Computed values

Task: estimate the r²SCAN result for Ag8Cu8Hg7CoGe8S32 (I-4, #82).
Answer: volume 21 Å³ per atom

Task: estimate the r2SCAN+U result for La18Ni12O41 (Cm, #8).
Answer: volume 13 Å³ per atom

Q: What does rev-vdW-DF2 give for Bi2InTe4 (R-3m)?
A: The volume is 33 Å³ per atom.

Q: What does r2SCAN+rVV10 give for Sc5SbAs2 (Pnma, #62) (spin-unpolarized)?
A: The volume is 21 Å³ per atom.

Q: What does HSEsol give for Tl24Mg3BeCl32 (Pm-3m, #221)?
A: The volume is 33 Å³ per atom.

Q: What does optB86b-vdW give for ZrNF (P21/m)?
A: The volume is 13 Å³ per atom.

Q: What does r2SCAN+rVV10 give for BeIn2Se4 (I-42m, #121)?
A: The volume is 26 Å³ per atom.

Q: What does r²SCAN give for Sc3RuSi3 (Pnma, #62)?
A: The volume is 17 Å³ per atom.

Task: estimate the r²SCAN result for Hf4BC3 (Pm-3m, #221).
Answer: volume 13 Å³ per atom

Task: estimate the r²SCAN result for Cu5Si2 (C2/m).
Answer: volume 12 Å³ per atom

Q: What does r²SCAN give for Sc3AlC2 (P63/mmc, #194) (spin-unpolarized)?
A: The volume is 17 Å³ per atom.

Q: What does HSE06+D3 give for InGeSe (R-3m, #166)?
A: The volume is 26 Å³ per atom.

Task: estimate the r²SCAN result for L11 PdPt.
Answer: volume 15 Å³ per atom

Q: What does r²SCAN give for EuHfN2 (R-3m)?
A: The volume is 14 Å³ per atom.

Task: estimate the r²SCAN result for Ca3SbBO3 (P63/mmc).
Answer: volume 18 Å³ per atom

Task: estimate the r²SCAN result for LaMgNi2Sn2 (P-3m1, #164).
Answer: volume 21 Å³ per atom

Q: What does r²SCAN give for Ag2Au5 (C2/c)?
A: The volume is 17 Å³ per atom.

Task: estimate the r²SCAN result for Li3LaP2 (P-3m1).
Answer: volume 18 Å³ per atom

Q: What does r²SCAN give for LiCuIn4 (I422, #97)?
A: The volume is 20 Å³ per atom.

Task: estimate the r²SCAN result for Zr2P3S (P4mm).
Answer: volume 17 Å³ per atom

Experiment gives TbAl2Si2 (P-3m1) a volume of 20.00 Å³/atom (diffraction).
Q: What does r²SCAN give for TbAl2Si2 (P-3m1)?
A: The volume is 20 Å³ per atom.

Q: What does r2SCAN+U give for Lu24Cu7FeO48 (P-1, #2)?
A: The volume is 12 Å³ per atom.

Q: What does r²SCAN give for Mg3Pt4Al (P4/mmm, #123)?
A: The volume is 15 Å³ per atom.

Task: estimate the r²SCAN result for Gd7ScMo12O48 (Cm, #8).
Answer: volume 17 Å³ per atom

Q: What does r2SCAN+rVV10 give for LaMg5Ga2 (Amm2, #38)?
A: The volume is 23 Å³ per atom.

Q: What does r²SCAN give for Ti6C2N (C2/m, #12)?
A: The volume is 13 Å³ per atom.

In experiments on CaFeO2 (P4/mmm), the volume is 12.69 Å³/atom (diffraction).
Q: What does r2SCAN+U+rVV10 give for CaFeO2 (P-421m, #113)?
A: The volume is 13 Å³ per atom.

Measurements on CaSiO3 (P-1) find a volume of 12.18 Å³/atom (diffraction).
Q: What does HSE give for cubic CaSiO3 perovskite (Pm-3m)?
A: The volume is 9 Å³ per atom.

Task: estimate the r²SCAN result for Hf2SnO5 (Pmmn).
Answer: volume 13 Å³ per atom

Q: What does r²SCAN give for ordered Mg0.25Cd0.75S (P-43m, #215)?
A: The volume is 25 Å³ per atom.

In the lab, Mg2GeO4 (Fd-3m) shows a volume of 10.01 Å³/atom (diffraction).
Q: What does PBE0 give for magnesium orthogermanate (Fd-3m, #227)?
A: The volume is 10 Å³ per atom.

Task: estimate the r2SCAN+rVV10 result for cubic double perovskite Ba2ZnUO6.
Answer: volume 15 Å³ per atom